Simulation summary

Compound & Space group & Case & Functional & Remark & Result & expt. \\
\hline
BaLaPd2Sb2 & P-3m1 & neutral Pd-on-La antisite, 24-atom cell & HSE06 & doubtful & density of states N(E) averaged over approximately E$_{F}$ ± 0.4 eV 0.410 states/eV per atom & - \\
Sn$_{2}$Pb$_{4}$S$_{5}$Se & Pm & - & HSE06 & - & calculated largest spacing between adjacent energy levels near the Fermi level 0.358 eV; calculated E$_{gap}$ (HOMO-LUMO) 0.358 eV & - \\
Ga$_{4}$Co$_{2}$Mg$_{2}$SrBa & P4/mmm & - & r2SCAN & - & cell volume per atom 21 Å³ per atom & - \\
Ge$_{7}$S$_{2}$Se$_{3}$Te$_{2}$ & Cm & neutral interstitial F, 42-atom host supercell & HSE06 & doubtful: the cells may differ in a second way, such as a distortion that only some of them made, so their differences needn't come from the stated change & calculated largest spacing between adjacent energy levels near the Fermi level 0.486 eV & - \\
Pt$_{2}$ThB$_{2}$C & I4/mmm & (100) face, 3.8 Å slab & r2SCAN & - & work function Φ 4.4 eV & - \\
Sc2ZrIn & I4/mmm & (100) surface, 13.1 Å film & r2SCAN & - & mean NN distance 3.076 Å; height difference between the highest and lowest nuclei in the film 10.99 Å; minimum interatomic distance 3.015 Å & - \\
Zn$_{7}$Ir$_{5}$Sr & C2 & neutral Ir-on-Zn antisite (next to 4 Ir and 6 Zn), relative to the pure elements, supercell of 26 atoms & PBEsol & - & formation enthalpy 1.4 eV & - \\
Y$_{2}$SrTe$_{4}$ & Cmcm & Bi atom occupying a Te lattice site (next to 4 Y), 1 out of 16 & PBEsol & doubtful & net magnetic moment of the simulation cell (spin only) 0.327 Bohr magnetons; largest on-site spin moment 0.070 Bohr magnetons & - \\
tetragonal WBaO$_{4}$ & - & Ag atom occupying a W lattice site, 1 out of 8 & PBEsol & - & substitutional energy 14.2 eV & - \\
CuCo2Te4 & I41/amd & neutral Cu interstitial, 28-atom cell & PBEsol & - & density of states N(E) averaged over approximately E$_{F}$ ± 0.4 eV 0.445 states/eV per atom & - \\
Al$_{2}$AgY & C2/m & neutral Y-site vacancy (16-fold site), relative to the pure elements, supercell of 36 atoms & PET-MAD-S 1.6 (machine-learned potential) & - & formation enthalpy 2.8 eV & - \\
Al$_{2}$CaB$_{2}$O$_{7}$ & R32 & Ge atom occupying an Al lattice site, 1 out of 8 & PBEsol & - & substitutional energy 5.7 eV & - \\
Au$_{3}$Ba$_{4}$ & R$\bar{3}$m & (0001) face, 9.1 Å slab & PBEsol+SOC & - & density of states N(E) averaged over approximately E$_{F}$ ± 0.2 eV 1.097 states/eV per atom & - \\
CsCu5Se3 & Pmma & - & vdW-DF2 & doubtful: the gap is so narrow that the bands may be crossed or inverted & calculated minimum vertical band gap 0.101 eV & band gap = 1.4 eV (optical absorption) \\
NiCo$_{2}$Ir & P$\bar{6}$m2 & (11$\bar{2}$0) face, 7.8 Å slab & HSE06 & - & density of states N(E) averaged over approximately E$_{F}$ ± 0.2 eV 0.219 states/eV per atom; spin polarization near the Fermi level 3.61 %; largest on-site spin moment 2.274 Bohr magnetons & - \\
BiBaLi & P6$_{3}$/mmc & (11$\bar{2}$0) face, 12.4 Å slab & sX-LDA & - & VBM depth below vacuum 3.5 eV & - \\
Rh3Cu & R-3m & (11-20) surface, 8.0 Å film & BEEF-vdW & - & work function Φ 4.6 eV & - \\
CrSc$_{2}$F$_{8}$ & C2/m & (110) face, 5.1 Å slab & PBEsol+U & - & calculated energy gap 2.8 eV & - \\
SnSc$_{6}$Mg & P$\bar{6}$m2 & - & PBEsol & - & bulk modulus 62 GPa & - \\
Zr3NbC2N2 & R-3m & (11-20) surface, 8.1 Å film & r2SCAN & - & calculated energy gap 0.0 eV & - \\
Ti2Cu3Al & P63/mmc & neutral Al-on-Ti antisite, 36-atom cell, from the pure elements & PBEsol & - & formation enthalpy -0.2 eV & - \\
NpP & Pm-3m & - & PBEsol & - & density of states N(E) averaged over approximately E$_{F}$ ± 0.4 eV 2.232 states/eV per atom; spin polarization near the Fermi level 85.83 %; shear modulus (VRH average) 28.27 GPa; Young's modulus (Voigt–Reuss–Hill average) 78.45 GPa; C11 176.2 GPa; C12 85.79 GPa & - \\
Ag$_{3}$MgCa$_{4}$ & P4/mmm & neutral Mg-on-Ca antisite, 32-atom host supercell & r2SCAN & - & density of states N(E) averaged over approximately E$_{F}$ ± 0.4 eV 0.666 states/eV per atom & - \\
GaAl3B2P6 & C2 & Se substituting for P (next to 2 Al and 2 B), 1 in 18 & r2SCAN & doubtful & substitutional energy 0.7 eV & - \\
eulytite (Bi$_{4}$Si$_{3}$O$_{12}$) & - & Ni atom occupying a Bi lattice site, 1 out of 8 & HSE06 & doubtful: the moment doesn't fit the electron count, so bands are partly filled on this k-mesh & calculated largest spacing between adjacent energy levels near the Fermi level 4.616 eV; calculated E$_{gap}$ (HOMO-LUMO) 0.000 eV; net magnetic moment of the simulation cell (spin only) 2.75 Bohr magnetons; largest on-site spin moment 1.767 Bohr magnetons & undoped Bi4Si3O12 (I-43d): optical gap = 4.35 eV (single crystal, transmission cut-off wavelength) \\
Zn$_{4}$Cd$_{3}$Se$_{7}$ & R3 & neutral Se-site vacancy (next to 2 Cd and 2 Zn), 28-atom host supercell & LDA & - & calculated largest spacing between adjacent energy levels near the Fermi level 1.206 eV; calculated E$_{gap}$ (HOMO-LUMO) 1.206 eV & - \\
L21 AlAu$_{2}$Sc & - & (110) face, 9.2 Å slab & MS-B86bl & - & density of states N(E) averaged over approximately E$_{F}$ ± 0.2 eV 0.462 states/eV per atom & - \\
Al$_{5}$W & P6$_{3}$22 & Nb atom occupying an Al lattice site (site 3 of 3), 1 out of 30 & PET-OMat-S (machine-learned potential) & - & substitutional energy 0.4 eV & - \\
TiHf$_{2}$S$_{5}$Se & Cm & 2D sheet, layer number N = 1 & HSE06+D3 & - & electron affinity (EA) 5.2 eV & - \\
Ir$_{3}$Zr$_{2}$Mg & P4/mmm & Ru atom occupying an Ir lattice site (next to 6 Ir, 4 Mg and 4 Zr), 1 out of 12 & LDA & doubtful: it includes the strain energy of another functional's geometry & substitutional energy 0.4 eV & - \\
TlVF$_{2}$ & R$\bar{3}$m & - & HSEsol & - & net spin moment 0.7 μ_B/atom & - \\
PtV2Te6 & C2/m & - & HSE06+D3(BJ) & - & density of states N(E) averaged over approximately E$_{F}$ ± 0.2 eV 0.334 states/eV per atom; spin polarization near the Fermi level 10.93 %; largest on-site spin moment 2.080 Bohr magnetons & - \\